Calculated properties

We ran r²SCAN on the (211) surface of Pb15 Te16 Zn1 (space group No. 229) and found that its surface energy is 0.30 J m⁻².
We ran r²SCAN+rVV10 on the (001) surface of Ag8 Hg16 In7 Nb1 Se32 (space group No. 1) (remark: perhaps lowered by a distortion) and found that its surface energy is 0.40 J m⁻².
We ran HSE on monoclinic GeAs (space group No. 12) and found that its computed electronic band gap is 1.02 eV. Experiment gives GeAs (C2/m) a band gap of 0.8 eV (monoclinic layered, single crystal, 77 K, scanning tunnelling spectroscopy).
When the (100) surface of BaSr7Cr8O32 (space group P1) (no spin) is calculated with r²SCAN, the surface energy is 0.37 J m⁻².